Calculated properties

InGaAlSb₃ [P3m1], +2.25% strain applied along the [11̄00] axis by DFT (r2SCAN) -> strain energy Es 3.657 meV per atom, σ (uniaxial, tension positive) 1.673 GPa
TaW4Mo3 [Cmmm] by DFT (PBE) -> volume 16.3 Å³/atom
tetragonal rutile SnO₂, -2% strain applied along the [100] axis by DFT (PBEsol) -> volume 12.2 Å³/atom [lab value: unstrained SnO2 (P42/mnm): volume = 11.92 Å³/atom (diffraction)]
ZrTiS₄ [P3̄m1], +2.4% (0001) biaxial strain by PBE+D3(BJ) -> minimum optical phonon frequency ω_min at the Γ point (imaginary modes negative) 29.99 cm⁻¹
anti-NiAs-type NbN, +1.6% (0001) biaxial strain by DFT (PBE) -> DOS near EF (about ±0.2 eV) 0.225 states/eV per atom, Fermi-surface average of vF 4.629 10⁵ m/s, strain energy Es 11.61 meV per atom, ⟨σ∥⟩ (tension positive) 10.63 GPa
GeInSbS₄ [R3m] by r²SCAN+rVV10 (remark: doubtful: the gap is so narrow that the bands may be inverted) -> harmonic mean of the directional hole effective masses 0.598 m₀
HgBa₂FeO₄ [P4/mmm] by RPBE -> magnetic moment 0.42 μ_B/atom
GeSb₂SeTe₃ [R3m] by DFT (r2SCAN) -> calculated electronic band gap 0.00 eV
MgV₂O₆ [C2/m] by HSE03 -> calculated electronic band gap 3.73 eV
Ba₂SrTi₃O₉ [P4mm], -2.4% (001) biaxial strain by DFT (PBEsol) -> volume 12.4 Å³/atom
HfZrTi₂Si₈ [Amm2], ε_biax = +2% in the (001) plane, all other strains zero by DFT (PBE) -> calculated electronic band gap 0.00 eV
α-Fe₂O₃, +1.5% (0001) biaxial strain by DFT (r2SCAN) -> strain energy Es 5.108 meV per atom, ⟨σ∥⟩ (tension positive) 5.654 GPa
HfSSe, 2D sheet by DFT (LDA) (remark: doubtful) -> CBM depth below vacuum 5.24 eV
Al₂SeS [P3m1], +3% (0001) biaxial strain by r²SCAN+D3(BJ) (remark: doubtful) -> strain energy Es 16.65 meV per atom
SnSi₃ [P3m1] by DFT (PBE) -> minimum optical phonon frequency ω_min at the Γ point (imaginary modes negative) 70.42 cm⁻¹
Cd2SSe [Cm], +1.5% shear strain between [100] and [010] by DFT (PBE) -> harmonic mean of the directional hole effective masses 0.257 m₀, strain energy Es 0.277 meV per atom, τ_shear 0.212 GPa